| crystal | symmetry | method | remark | result | expt. |
|---|---|---|---|---|---|
| Pd2Ga | Pnma | r²SCAN, from the optical spectrum | - | plasma energy of the free electrons 4.83 eV | - |
| CsCl-type ScRu | - | r²SCAN+rVV10, from the Fermi surface | - | mean plasma frequency 7.70 eV | - |
| orthorhombic K$_2$SiP$_2$ | Ibam, #72 | r²SCAN+rVV10 | - | volume 26.6 Å³/atom | - |
| Ba3SnN | P4/mmm | r²SCAN | the magnetic order is undecided | net magnetic moment 0.16 μB/atom | - |
| orthorhombic Ca$_2$SbO$_3$(OH)$_3$ | Pmn2$_1$, #31 | HSE06 | - | calculated least direct gap 5.47 eV; calculated band gap with spin-orbit coupling 5.43 eV | - |
| orthorhombic CrSCl | Pmn2$_1$, #31 | r²SCAN+rVV10 | - | density 3.50 g/cm³; cohesive energy 3.87 eV/atom | - |
| tetragonal MgCo$_4$BeSi$_2$ | P4/mmm, #123 | r²SCAN | - | largest atomic moment 0.66 μB; magnetisation 0.00 T; size of the spin polarisation at Fermi level 0.0 %; lead of parallel spins over the best other order -17 meV per magnetic atom | - |
| MgRhSn | F-43m | a learned potential, at 300 K with vibrations, on a structure that the potential relaxed and DFT didn't | - | volume at 300 K with vibrations by a learned potential 19.89 Å³ per atom | - |
| orthorhombic Pb$_6$CdTeO$_{10}$ | C222$_1$, #20 | r²SCAN | - | density 8.91 g/cm³; energy above competing phases 1 meV/atom; cohesive energy 3.97 eV/atom | - |
| tetragonal SeBr$_4$ | I$\bar{4}$2m, #121 | r²SCAN+D4 | - | volume 35.2 Å³/atom | SeBr4 (P31c): volume 34.18 Å³/atom (diffraction) |
| wurtzite LiI | - | DD-RSH-CAM with spin-orbit coupling | - | calculated excess of the least direct gap over the band gap by DD-RSH-CAM 0.00 eV | - |
| Rb2SeI2Cl4 | I4/m | r²SCAN+rVV10 | - | mean electron effective mass 0.36 m_e | - |